Calculated properties

Q: What does PET-OMat-S (machine-learned potential) give for CaF2-type CoSi2 (under biaxial strain of -4.5% in the (001) plane)?
A: The strain-induced change in total energy is 31.71 meV/atom and the mean in-plane normal stress in the tension-positive convention is -6.604 GPa.

Task: estimate the MACE-MPA-0 (machine-learned potential) result for orthorhombic Ba2ScTaO6 [Amm2].
Answer: minimum optical phonon frequency ω_min at the Γ point (imaginary modes negative) 84.52 1/cm

Q: What does r²SCAN give for tetragonal Cd2TeSe [P-4m2] (under biaxial strain of -2.4% in the (110) plane)?
A: The average volume per atom is 31.4 Å³ per atom.

Task: estimate the HSE06@PBE result for orthorhombic Mg6CdZnSe8 [Cmmm] (under biaxial strain of +0.5% in the (100) plane).
Answer: calculated energy gap 1.06 eV

Q: What does revPBE give for orthorhombic Ir5Ni3Ge4 [Pmm2] (at 6 GPa)?
A: The average DOS within approximately ±0.4 eV of the Fermi level is 0.565 states/eV per atom.

Task: estimate the PBE+D3(BJ) result for Al2PAs [Cm] (remark: doubtful: it includes the strain energy of another functional's geometry).
Answer: heat of formation -0.49 eV atom⁻¹

Q: What does revTPSS give for Si5C [I-4m2]?
A: The average DOS within approximately ±0.2 eV of the Fermi level is 0.055 states/eV per atom.

Task: estimate the r²SCAN result for tetragonal CuZnBiS4 [I-4] (at 0.5 GPa) (remark: doubtful).
Answer: average DOS within approximately ±0.2 eV of the Fermi level 0.226 states/eV per atom

Task: estimate the PW91 result for cubic TiNi [Pm-3m] (in the TiPt lattice).
Answer: average DOS within approximately ±0.2 eV of the Fermi level 1.653 states/eV per atom, mean magnitude of the group velocity on the Fermi surface 2.890 10⁵ m/s and largest on-site spin moment 0.000 μ_B

Task: estimate the CHGNet 0.3.0 (machine-learned potential) result for simple cubic Se [Pm-3m] (at 4 GPa).
Answer: enthalpy relative to the P3221 phase 136.8 meV/atom

Q: What does SevenNet-l3i5 (machine-learned potential) give for orthorhombic Pt3NiSi4 [Pmc2_1] (under biaxial strain of -0.75% in the (001) plane)?
A: The average volume per atom is 14.5 Å³ per atom.

Task: estimate the LDA result for Ga3B3N5As [P3m1] (-2.4% biaxial strain in the (0001) plane, other dimensions held) (remark: doubtful).
Answer: average DOS within approximately ±0.4 eV of the Fermi level 0.116 states/eV per atom

Task: estimate the GGA-PBE result for rhombohedral InGa2AlSe6 [R3] (remark: doubtful).
Answer: average DOS within approximately ±0.2 eV of the Fermi level 0.013 states/eV per atom

Task: estimate the GGA-PBEsol result for orthorhombic AgGaSeS [I2_12_12_1].
Answer: average volume per atom 22.5 Å³ per atom

Task: estimate the LDA result for FeOCl-type TiNBr (remark: doubtful).
Answer: me* 0.21 m₀

Q: What does PBE+D3(BJ) give for 1T'-MoTe2?
A: The minimum first-shell distance around Mo is 2.700 Å and the maximum first-shell bond length around molybdenum is 2.885 Å.

Q: What does GGA-PBE give for MgGa2As2 [R-3m]?
A: The average volume per atom is 22.0 Å³ per atom.

Task: estimate the GGA-PBE result for InAlO3 [Pm-3m] (at 3 GPa).
Answer: average volume per atom 10.1 Å³ per atom

Q: What does MACE-MPA-0+D3(BJ) (machine-learned potential) give for InGa6AlN8 [P-42m] (-1.2% biaxial strain in the (001) plane)?
A: The average volume per atom is 11.6 Å³ per atom.

Q: What does PBE+D3(BJ) give for SiF4 [I4/mmm] (at 2 GPa)?
A: The hole effective mass mh* harmonically averaged over directions is 2.289 m₀.

Task: estimate the GGA-PBEsol result for trigonal Mn2HgS3 [P3m1].
Answer: average DOS within approximately ±0.4 eV of the Fermi level 0.282 states/eV per atom, spin polarisation near the Fermi level -16.85 % and largest on-site spin moment 4.190 μ_B

Task: estimate the PW91 result for trigonal MnTaP2 [P-3m1].
Answer: magnetic moment 0.48 Bohr magnetons per atom

Q: What does GGA-PBEsol give for HfGeSi2O8 [I-4m2]?
A: The hole effective mass mh* harmonically averaged over directions is 1.957 m₀.

Task: estimate the r²SCAN+rVV10 result for trigonal WTiSSe3 [P3m1] (under biaxial strain of -4.5% in the (0001) plane).
Answer: average DOS within approximately ±0.2 eV of the Fermi level 0.241 states/eV per atom

Q: What does r²SCAN give for tetragonal TiVCN [P4/mmm] (in the TiNbCN lattice)?
A: The average distance from each atom to its closest neighbor is 2.181 Å and the average distance from the V site to its 6 nearest neighbors is 2.187 Å.

Q: What does r²SCAN give for orthorhombic AuCuSn2 [Pnnm] (under uniaxial strain of +2% in the [010] direction)?
A: The maximum first-shell bond length around copper is 2.887 Å.

Q: What does r²SCAN give for orthorhombic WMoO6 [Imma] (biaxially strained by +3% in the (001) plane, cell otherwise fixed)?
A: The calculated lowest direct band-gap energy E_dir is 0.406 eV.

Q: What does GGA-PBE give for orthorhombic YSc2In2N5 [Immm] (under biaxial strain of -0.8% in the (001) plane)?
A: The average volume per atom is 12.7 Å³ per atom.

Q: What does GGA-PBEsol give for paraelectric LiNbO3?
A: The average volume per atom is 10.6 Å³ per atom.
In experiments on LiNbO3 (R-3c), the volume is 10.29 Å³/atom (diffraction).

Q: What does MACE-MPA-0 (machine-learned potential) give for θ-TaN [P-6m2] (under biaxial strain of -3% in the (0001) plane)?
A: The average volume per atom is 10.4 Å³ per atom.
When unstrained TaN (P-6m2) is measured, the volume is 10.78 Å³/atom (diffraction).

Task: estimate the GGA-PBEsol result for monoclinic Cd2Hg6S7Se [Cm].
Answer: average distance from the Hg site to its 4 nearest neighbors 2.566 Å

Q: What does HSE06@PBE give for monoclinic Ga3Al2P4As [Cm] (under uniaxial strain of +2% in the [001] direction)?
A: The calculated energy gap is 2.05 eV.